Simulation summary

Crystal, Symmetry, Case, Functional, Remark, Result, experimental value
ordered Mg0.4Cd0.4Zn0.2Se, R3m, -, r2SCANh, -, calculated bandgap energy 1.22 eV, -
Pt2NiCo2, R3m, -, PET-OMat-S (machine-learned potential), without LO-TO splitting, highest phonon wavenumber at q = 0 (without LO–TO splitting) 217 1/cm, -
C22F14, P21/c, -3% (010) biaxial strain, HSE06+D3, -, length of lattice vector a 14.95 angstrom; lattice constant b 4.770 angstrom; unit-cell edge length c 11.25 angstrom; volumetric mass density 2.197 g/cm3; average nearest-neighbor distance ⟨d_NN⟩ 1.345 angstrom; shortest bond length from F to its first coordination sphere 1.325 angstrom, "C22F14 (P21/c): a = 15.51, b = 4.49, c = 11.449 Å (single crystal, single-crystal diffraction, on the paper's own axes)"
MoHfTi2C4, C2/m, -, PET-OMat-S (machine-learned potential), -, enthalpy of formation -0.70 eV atom⁻¹, -
cubic perovskite VBaO3, -, -, PBEsol, -, DOS within ~0.2 eV of E_F 0.339 states/eV per atom; spin polarization P close to the Fermi level 11.53 %, -
SnCuZr6, Pm-3, uniaxial strain ε = +1% along [111], SevenNet-l3i5 (machine-learned potential), -, V/N 21.1 A^3/atom, -
ordered RbMg0.5Cd0.5F3, Fm-3m, "(001)-plane biaxial strain: +2%, cell clamped out of plane", r2SCAN, -, E_strained − E_unstrained 5.146 meV atom⁻¹; average of the two in-plane principal stresses (tension taken as positive) 3.115 GPa, -
C10H8Cl2F2N2Pt, P-1, P = 1.5 GPa, HISS, -, calculated minimum direct energy gap 4.262 eV, -
OsF2I2, Cmmm, -, LDA, -, calculated bandgap energy 0.00 eV, -
rhombohedral Lu6MoO12, R-3, -2% uniaxial strain along [0001], PET-OMat-S+D3(BJ) (machine-learned potential), -, E_strained − E_unstrained 3.832 meV atom⁻¹; σ_uniaxial (tensile > 0) -5.013 GPa, -
AgK2Cs3Sb2, R-3m, -1.2% (10-10) biaxial strain, HSE06, -, calculated bandgap energy 1.60 eV, -
ZrCu2Cs2Te4, C222, -, r2SCAN, -, calculated minimum direct energy gap 1.872 eV, -
RuCrIr6, P4/mmm, -, PBEsol, not the ground state, V/N 13.7 A^3/atom, -
SrAl2SnO6, P4/mmm, -, rigid-ion Morse (force field), without LO-TO splitting, highest phonon wavenumber at q = 0 (without LO–TO splitting) 849 1/cm, -
In3TeSeS2, P-1, ordered P-1 structure with 80% unlike-atom pairs, PBEsol, -, V/N 24.5 A^3/atom, -
Ta2Nb4As3Bi3, Cm, +1.5% (100) biaxial strain, r2SCAN, -, longest Nb–neighbour distance in the first coordination sphere 2.889 angstrom; (100) out-of-plane strain -1.502 %, -
GaPd5Zr, P4/mmm, uniaxial strain ε = +2% along [001], rMS-RPBEl, -, DOS within ~0.2 eV of E_F 0.197 states/eV per atom, -
PdZr2Si2, Immm, uniaxial strain ε = +2% along [010], r2SCAN, -, DOS within ~0.2 eV of E_F 0.563 states/eV per atom; E_strained − E_unstrained 4.318 meV atom⁻¹; σ_uniaxial (tensile > 0) 4.052 GPa, -
Mn3VSe6, R-3, +0.8% (0001) biaxial strain, SevenNet-0 (machine-learned potential), -, E_strained − E_unstrained 0.703 meV atom⁻¹; average of the two in-plane principal stresses (tension taken as positive) 0.672 GPa, -
Zr2Nb3CrN6, P3m1, -, HSE06, -, calculated bandgap energy 0.00 eV, -
Al5Cu2Ni2Ru, P4mm, -, PBEsol, -, compression modulus 162 GPa, -
RbCoO2, P63/mmc, -, PET-OMat-S (machine-learned potential), -, frequency of the lowest Γ-point optical mode (negative values denote imaginary frequencies) 71.72 1/cm, -
In12Mn, Im-3, P = 2 GPa, PET-OMat-S (machine-learned potential), -, V/N 24.7 A^3/atom, -
Sr3In2O5Se, P4/mmm, -, PBEsol, -, V/N 17.3 A^3/atom, -